First-principles data

Crystal & Space group & System & lab value & Theory & Remark & Result \\
\hline
trigonal NiMnCl$_{6}$ & P$\bar{3}$1m & neutral chlorine self-interstitial, 24-atom simulation cell & - & r2SCAN+rVV10 & - & largest atomic shift in the host crystal 0.671 Å \\
hexagonal ZrPo(10$\bar{1}$0) & P6$_{3}$/mmc & t$_{film}$ = 9.8 Å & - & HSE06 & - & work function 3.68 eV \\
trigonal Cu$_{2}$CaAs$_{2}$ & P$\bar{3}$m1 & - & - & PBEsol & - & average DOS within approximately ±0.4 eV of the Fermi level 0.627 states/eV per atom \\
rhombohedral ZnMg$_{4}$Ca$_{2}$(0001) & R$\bar{3}$m & t$_{film}$ = 14.8 Å & - & PBEsol+D3(BJ) & - & work function 3.77 eV \\
NaLaTi2O6 & R3 & neutral Ti-on-Na antisite, 40-atom cell, from the pure elements & - & PBEsol & - & formation enthalpy 0.28 eV \\
antifluorite Na$_{2}$Se & - & - & a = 6.823 Å (antifluorite) & r²SCAN & - & a 6.778 Å \\
tetragonal Cu$_{2}$AgPt(100) & I4/mmm & t$_{film}$ = 6.0 Å & - & EAM (force field) & - & γ$_{surf}$ 1.66 J m-2 \\
orthorhombic Cu$_{3}$BaO$_{4}$ & Cmmm & bismuth substitutional on copper (site 2 of 2), 1 out of 12 & - & HSE06 & doubtful: the cells may be in different spin or electronic states, so their differences needn't come from the stated change & computed widest band gap in the vicinity of the Fermi level 1.396 eV; computed gap between the highest occupied and lowest unoccupied levels 0.639 eV \\
orthorhombic In$_{7}$P$_{3}$As$_{4}$ & Imm2 & neutral copper interstitial, relative to the pure elements, supercell of 28 atoms & - & optPBE-vdW & doubtful: it includes the strain energy of another functional's geometry & formation enthalpy 1.60 eV \\
ThSb & - & (110) thin film, about 11 Å thick, with lanthanum in place of the outermost thorium & - & HSE06 & - & average DOS within approximately ±0.2 eV of the Fermi level 0.589 states/eV per atom \\
cubic Sr$_{3}$NBi & Pm$\bar{3}$m & phosphorus substitutional on nitrogen, 1 out of 7 & undoped Sr3NBi (Pm-3m): band gap = 0.89 eV (powder, diffuse reflectance) & evGW0@PBEsol & - & computed widest band gap in the vicinity of the Fermi level 0.533 eV; computed gap between the highest occupied and lowest unoccupied levels 0.533 eV \\
rhombohedral ZnSe & R3m & neutral missing zinc atom (site 2 of 4), 32-atom simulation cell & undoped ZnSe (zincblende, F-43m): band gap = 2.67 eV & DD-r2SCANH & doubtful: the moment doesn't fit the electron count, so bands are partly filled on this k-mesh & computed widest band gap in the vicinity of the Fermi level 2.034 eV; computed gap between the highest occupied and lowest unoccupied levels 0.000 eV; total magnetic moment per cell 0.750 μB; maximum site-projected spin moment 0.246 μB \\
monoclinic NbTiCN & C2/m & manganese substitutional on titanium (next to 5 C and 1 N), 1 out of 12 & - & HSE06 & - & average DOS within approximately ±0.4 eV of the Fermi level 0.279 states/eV per atom; spin polarization around the Fermi energy 0.83 %; total magnetic moment per cell 4.384 μB; maximum site-projected spin moment 3.797 μB \\
cubic Mn & I$\bar{4}$3m & substitutional vanadium dopant (site 1 of 4), 1 out of 29 & - & r²SCAN & doubtful & substitutional energy 0.86 eV \\
triclinic Ga$_{4}$Au$_{7}$Y$_{3}$ & P$\bar{1}$ & aluminum substitutional on gallium (5-fold site), 1 out of 8 & - & r²SCAN & - & average DOS within approximately ±0.4 eV of the Fermi level 0.455 states/eV per atom \\
K3NaMo2O8 & P-3m1 & N substituting for O (3-fold site), 1 in 24 & - & LDA & - & total magnetic moment per cell 1 μB; maximum site-projected spin moment 0.687 μB \\
tetragonal MoSrO$_{4}$ & I4$_{1}$/amd & - & MoSrO4 (tetragonal, I41/a): density = 4.701 g/cm³ (298 K) & HSE06 & - & volumetric mass density 4.053 g/cm3; mean NN distance 1.888 Å; a 7.697 Å; unit-cell parameter c 6.847 Å; average distance between Mo and its 4 nearest neighbours 1.757 Å \\
tetragonal Zr$_{4}$HfC$_{4}$(100) & I4/m & t$_{film}$ = 11.1 Å & - & r²SCAN & - & average DOS within approximately ±0.2 eV of the Fermi level 0.258 states/eV per atom \\
CaSc2In9 & P4/mmm & - & - & LDA & - & average DOS within approximately ±0.4 eV of the Fermi level 0.490 states/eV per atom \\
ZrTi5C6 & C2/m & neutral Ti vacancy (site 2 of 3), 36-atom cell, from the pure elements & - & PET-MAD-S 1.6 (machine-learned potential) & - & formation enthalpy 8.97 eV \\
tetragonal Co$_{3}$MoTi$_{4}$(110) & P4/mmm & t$_{film}$ = 6.4 Å & - & HSE06 & doubtful: it includes the strain energy of another functional's geometry & γ$_{surf}$ 2.20 J m-2 \\
tetragonal Pt$_{3}$Hf$_{2}$(001) & I4/mmm & t$_{film}$ = 14.6 Å & - & N12 & doubtful & average DOS within approximately ±0.2 eV of the Fermi level 0.832 states/eV per atom \\
rhombohedral TaS$_{2}$ & R$\bar{3}$m & niobium substitutional on tantalum, 1 out of 8 & - & optB88-vdW & doubtful: it includes the strain energy of another functional's geometry & substitutional energy 0.08 eV \\
orthorhombic Ga$_{6}$Mn$_{5}$(010) & Immm & t$_{film}$ = 9.2 Å & - & PBEsol & - & average DOS within approximately ±0.2 eV of the Fermi level 0.684 states/eV per atom; spin polarization around the Fermi energy -36.51 %; maximum site-projected spin moment 3.761 μB \\